{"formula": "MoFeSr₃O₇", "sg": "I4mm", "xc": "r2SCAN", "cell volume per atom [Å³/atom]": 13.4}
{"formula": "K3CrMn2P3", "sg": "Cmme", "xc": "r2SCAN", "cell volume per atom [Å³/atom]": 22.8}
{"formula": "Ta₅B₃N", "sg": "Cmcm", "xc": "r2SCAN", "cell volume per atom [Å³/atom]": 11.9}
{"formula": "tetragonal perovskite MnCaO₃", "xc": "r2SCAN+U", "cell volume per atom [Å³/atom]": 10.3}
{"formula": "Al₂YGe₂", "sg": "P3̄m1", "xc": "r2SCAN", "cell volume per atom [Å³/atom]": 20.6, "experimental value": "volume = 20.52 Å³/atom (diffraction)"}
{"formula": "FeVO4", "sg": "Cmcm", "xc": "r2SCAN", "cell volume per atom [Å³/atom]": 11.8, "experimental value": "volume = 11.86 Å³/atom (diffraction)"}
{"formula": "Mo₆Cs₂O₁₉", "sg": "Fm3̄m", "xc": "r2SCAN", "cell volume per atom [Å³/atom]": 17.1}
{"formula": "V₂CuO₆", "sg": "Pm", "xc": "r2SCAN+U", "cell volume per atom [Å³/atom]": 11.2}
{"formula": "PbF2", "sg": "I4/mmm", "xc": "PBE", "cell volume per atom [Å³/atom]": 15.3, "experimental value": "PbF2 (Fm-3m): volume = 17.46 Å³/atom (diffraction)"}
{"formula": "CuNdBaS₃", "sg": "Cmcm", "xc": "PBE", "cell volume per atom [Å³/atom]": 24.7}
{"formula": "ReCo2", "sg": "Fd-3m", "xc": "r2SCAN", "cell volume per atom [Å³/atom]": 11.8}
{"formula": "CdTl₂SiTe₄", "sg": "I4̄2m", "xc": "HSEsol", "cell volume per atom [Å³/atom]": 30.7}